When Al2AsSb [R3m] (+2% biaxial strain in the (11-20) plane) is calculated with PET-OMAD-S (machine-learned potential), the volume is 27 Å³/atom.
When MgIn [Pm3̄m] is calculated with LDA, the density of states within about 0.2 eV of the Fermi level is 0.411 states/eV per atom and the mean Fermi velocity is 14.63 10⁵ m/s.
When CrTaC₂ [R3̄m] is calculated with LDA (remark: doubtful: it includes the strain energy of another functional's geometry), the formation energy is -0.2 eV/atom.
We ran PBEsol on GePb₃C₃Sn [R3m] and found that its density of states within about 0.2 eV of the Fermi level is 0.381 states/eV per atom.
We ran PBEsol on KBaSnNbO₆ [F4̄3m] and found that its density is 6.015 g/cm³, its mean distance to the nearest neighbour is 2.170 Å, its lattice constant a is 8.115 Å and its mean distance from the Sn site to its 6 nearest neighbours is 2.073 Å.
When SSeI₄ [Cmmm] is calculated with rev-vdW-DF2, the lowest optical phonon at the zone centre (negative if imaginary) is -150.6 cm⁻¹.
As measured, unstrained BaRuO3 (R-3m) has a volume of 13.78 Å³/atom (diffraction). When cubic perovskite BaRuO₃ [Pm3̄m] (uniaxial [111] strain of +2%) is calculated with PBEsol, the volume is 13 Å³/atom.
We ran PET-OMat-S (machine-learned potential) on OsPt₂Ni [P4/mmm] and found that its shear modulus (Hill average) is 107.2 GPa, its Young's modulus (Hill average) is 282.9 GPa, its elastic constant C11 is 352.6 GPa, its elastic constant C12 is 218.8 GPa, its elastic constant C13 is 206.1 GPa and its elastic constant C33 is 383.1 GPa.
We ran PBEsol on AlB2-type ErSi₂ (uniaxial [0001] strain of -1%) and found that its volume is 18 Å³/atom.
When B2 WMo is calculated with PBE (remark: without LO-TO splitting), the highest zone-center phonon frequency is 183 cm-1.
We ran PBEsol on 4H-SiC [P63mc] and found that its lowest optical phonon at the zone centre (negative if imaginary) is 189.9 cm⁻¹.
We ran r²SCAN on In2Ga2P3As [Pm] and found that its formation energy is -0.4 eV/atom.
When Sc₃InAl₂N₆ [Cm] is calculated with r²SCAN+D3(BJ) (remark: doubtful), the hole mass (harmonic mean over directions) is 0.690 m_e.
When Fe3Co2Ni [Cmmm] is calculated with WC, the density of states within about 0.2 eV of the Fermi level is 0.964 states/eV per atom, the spin polarisation near the Fermi level is -69.68 % and the largest spin moment on one atom is 2.822 μB.
We ran PBEsol on Hf3ZrO8 [Amm2] (on the lattice of Hf3TiO8) and found that its hole mass (harmonic mean over directions) is 1.130 m_e.
When Nb₃WNi₄Si₄ [Pm] is calculated with PBEsol, the shortest distance from Nb to its first shell of neighbours is 2.613 Å and the longest distance from Nb to its first shell of neighbours is 3.364 Å.
We ran PBEsol on B₇N₆P [I4̄m2] and found that its lattice constant a is 2.636 Å, its lattice constant c is 26.41 Å, its density is 3.450 g/cm³ and its mean distance to the nearest neighbour is 1.605 Å.
We ran SevenNet-l3i5 (machine-learned potential) on InGa₂Al₃Sb₆ [Cm] and found that its shear modulus (Hill average) is 16.80 GPa and its Young's modulus (Hill average) is 43.87 GPa.
We ran PBEsol on Li4C2PN3 [Amm2] (+1.2% uniaxial strain along [001]) and found that its lattice constant a is 5.660 Å, its lattice constant b is 5.600 Å, its lattice constant c is 9.075 Å, its density is 1.441 g/cm³, its mean distance to the nearest neighbour is 1.609 Å and its shortest distance from C to its first shell of neighbours is 1.218 Å.
When PtNi₃GeSi₃ [Pm] (+3% [001] uniaxial strain, lateral dimensions fixed) is calculated with r²SCAN, the density of states within about 0.2 eV of the Fermi level is 0.341 states/eV per atom, the energy relative to the unstrained cell is 8.473 meV/atom and the uniaxial stress, positive in tension is 6.507 GPa.
We ran PBE on CuPt [P4/mmm] and found that its volume is 14 Å³/atom.
We ran PBE on SrNiOS [Pmmm] and found that its density is 4.425 g/cm³, its mean distance to the nearest neighbour is 2.257 Å, its lattice constant a is 3.928 Å, its lattice constant b is 4.118 Å, its lattice constant c is 4.509 Å and its mean distance from the Ni site to its 4 nearest neighbours is 2.109 Å.
We ran r²SCAN on Cd₃TeS₂ [Cmc2₁] (+3.6% [100] uniaxial strain, lateral dimensions fixed) and found that its calculated smallest direct gap is 1.302 eV.
When AgVO₃ [Fd3̄m] (constrained to the AgSbO₃ lattice) is calculated with r²SCAN, the Poisson's ratio (Hill average) is 0.406, the longitudinal speed of sound in a polycrystal is 4.801 km/s, the transverse speed of sound in a polycrystal is 1.910 km/s and the elastic Debye temperature is 269.9 K.